First-principles data

Formula; Symmetry; System; Method; Remark; Result; expt.
L12 TaIr3; #221; -; HISS; -; lowest zone-center optical phonon frequency (negative if imaginary) 133.6 cm⁻¹; -
MgW2Si2; #127; -; r²SCAN; -; average volume per atom 14.5 Å^3/atom; -
Mg4RhAg; #123; P = 1.5 GPa; r²SCAN; -; lowest zone-center optical phonon frequency (negative if imaginary) 69.94 cm⁻¹; -
Lu2GaAl2N5; #119; -; HSE06; -; calculated energy gap 2.95 eV; -
AgSbF6; R-3; at 6 GPa; PBEsol+D3(BJ); -; calculated direct band gap 0.820 eV; -
ordered AgBr0.75I0.25; #121; -; LDA; -; "hole effective mass (harmonic mean over directions) 0.384 m0; Hill-averaged shear modulus GH 4.15 GPa; VRH Young's modulus 12.04 GPa; elastic tensor component C11 43.81 GPa; elastic tensor component C12 39.91 GPa; elastic tensor component C13 39.94 GPa"; -
ZnHgSn2O6; #146; fixed ZnHgPb2O6 cell; GW (G0W0@r²SCAN); -; calculated direct band gap 1.073 eV; -
Ta2Pt3; #139; -; r²SCAN; -; ΔHf -0.66 eV/atom; -
LaRh2PtB; #123; -; optB88-vdW; doubtful: it includes the strain energy of another functional's geometry; ΔHf -0.73 eV/atom; -
Zr2TiGeO8; Pmmm; -; r²SCAN+SOC; -; average volume per atom 11.5 Å^3/atom; -
RbScS2; #164; -; r²SCAN; -; "lowest zone-center optical phonon frequency (negative if imaginary) 73.86 cm⁻¹; average κL at 300 K 4.908 W/m·K; κL perpendicular to c at 300 K 5.606 W/m·K; κph ∥ c at 300 K 3.512 W/m·K; average κL at 300 K (isotopically pure) 4.937 W/m·K"; -
BaSrAl4O8; P-31m; -; r²SCAN; -; "average high-frequency dielectric constant 2.925; static refractive index n(0) averaged over directions 1.710; optical birefringence (extraordinary minus ordinary) -0.025"; -
RbBaHgBi; #216; fixed KBaHgBi cell; MN15-L; -; calculated direct band gap 1.032 eV; -
NaGaGeBrCl5; P1; -; HSE12s; -; calculated energy gap 3.43 eV; -
SrInAlGe2; #156; -; r²SCAN; -; average volume per atom 25.0 Å^3/atom; -
BaSrCuO2Se; I4/mmm; +0.5% biaxial strain in the (001) plane; r²SCAN+SOC; -; average volume per atom 19.2 Å^3/atom; -
TaIrGe; F-43m; +1.6% biaxial strain in the (110) plane; DD-PBE0; -; calculated direct band gap 1.731 eV; -
Nb6WPt; #139; -; r²SCAN; without LO-TO splitting; highest Γ-point phonon frequency 243 cm⁻¹; -
RuNi3Al4; #229; -; PBEsol; -; electrical resistivity at 300 K 12.5 μΩ·cm; -
Ga2TaNbO8; #3; -; PBEsol+DMFT; -; "long-time d-shell moment in the paramagnet (maximum over sites) 0.050 μB; largest unscreened (instantaneous) d-shell local moment 1.352 μB"; -
NbMoSSe3; P3m1; -; rVV10; -; "elastic tensor component C33 57.76 GPa; elastic tensor component C44 9.37 GPa; ν_VRH 0.282"; -
Cu3TaS2Te2; Cmm2; -; r²SCAN+SOC; -; calculated energy gap 1.34 eV; -
BaCa4Cd; #123; +1.5% biaxial strain parallel to (001); HSEsol; -; average DOS within approximately ±0.2 eV of the Fermi level 0.892 states/eV per atom; -
scheelite-type ScVO4; I41/a; +0.75% biaxial strain in the (001) plane; r²SCANh; -; "calculated direct band gap 3.708 eV; strain energy Es 1.295 meV atom⁻¹; direction-averaged in-plane stress σip (positive for tension) 2.635 GPa"; unstrained ScVO4 (I41/amd): optical gap = 3.49 eV (77 K, lowest band of the luminescence excitation spectrum)